Computed values

PBEsol run on rocksalt PuSb, ε_biax = +2.25% in the (001) plane finished: mean atomic volume = 30.1 Å3/atom; vs experiment: unstrained PuSb (Fm-3m): volume 30.39 Å³/atom (diffraction)
r2SCAN+D3(BJ) run on Kr in Im-3m finished: mean atomic volume = 47.5 Å3/atom
r2SCAN run on BaSrTl₄S₄ in P2/m, #10 finished: hole conductivity effective mass (directional harmonic mean) = 0.371 mₑ
sX-LDA run on TiFeN in P4/nmm, #129, parallel (FM) spin order finished: calculated Eg = 0.00 eV
r2SCAN run on ZrB₂C in R3̄m, #166 finished: mean atomic volume = 10.1 Å3/atom
HSE03 run on ZrTiPd₂ in P4/mmm, #123, ε_biax = -1.5% in the (001) plane finished: mean density of states in a window of roughly ±0.2 eV centred on EF = 0.676 states/eV per atom, mean Fermi velocity ⟨vF⟩ = 4.724 10⁵ m/s
HSE06 run on chalcopyrite CdSnP2 in I-42d, +1.5% biaxial strain in the (001) plane finished: calculated direct gap Eg,dir = 1.079 eV, strain energy Es = 2.808 meV atom⁻¹, average in-plane stress (tensile positive) = 1.246 GPa; vs experiment: unstrained CdSnP2 (chalcopyrite, I-42d): band gap 1.17 eV (298 K, direct)
r2SCAN run on Fe₄TiSi₃ in P4/mmm, #123, ε_biax = -2% in the (001) plane finished: strain energy Es = 16.21 meV atom⁻¹, average in-plane stress (tensile positive) = -12.07 GPa
HSE06 run on Zn2SbTi3O8 in R-3m, +2% biaxial strain in the (10-10) plane (remark: doubtful: the cells may differ in a second way, such as a distortion that only some of them made, so their differences needn't come from the stated change) finished: strain energy Es = 0.179 meV atom⁻¹, average in-plane stress (tensile positive) = 3.514 GPa
PBEsol run on Ba₂OTe in P4/nmm, #129, ε_biax = -2% in the (001) plane finished: energy at which optical absorption first reaches 10 per micrometre = 2.763 eV, 589 nm reflectivity = 22.40 %, index of refraction n for 589 nm light = 2.781, k at 589 nm = 0.193, index of refraction n for 193 nm light = 1.877, k at 193 nm = 1.905
LDA run on Pt₂CuAl in Pmmm, #47 finished: ΔHf = -0.71 eV per atom
HSE06 run on Sn3Si3C4Ge2 in P3m1, at 1 GPa finished: calculated Eg = 0.00 eV